[r2SCAN meta-GGA] Sr2PdAlO6 in #166: volume per atom = 12.1 Å³ per atom
[r2SCAN meta-GGA] Sc14MgHf in #123: volume per atom = 24.9 Å³ per atom
[r2SCAN+rVV10] TlEuI3 in #63: volume per atom = 41.2 Å³ per atom
[r2SCAN+rVV10] GeSb4Te6S in #164: volume per atom = 30.5 Å³ per atom
[r2SCAN meta-GGA] Sr12Au5N2 in #12: volume per atom = 33.8 Å³ per atom
[r2SCAN+rVV10] C6H11I3N2 in #2: volume per atom = 13.4 Å³ per atom; vs lab value: volume 13.83 Å³/atom (100 K, diffraction)
[r2SCAN meta-GGA] V2Ni4Pt3 in #2: volume per atom = 12.6 Å³ per atom
[r2SCAN meta-GGA] LaRuAl4 in #51: volume per atom = 19.2 Å³ per atom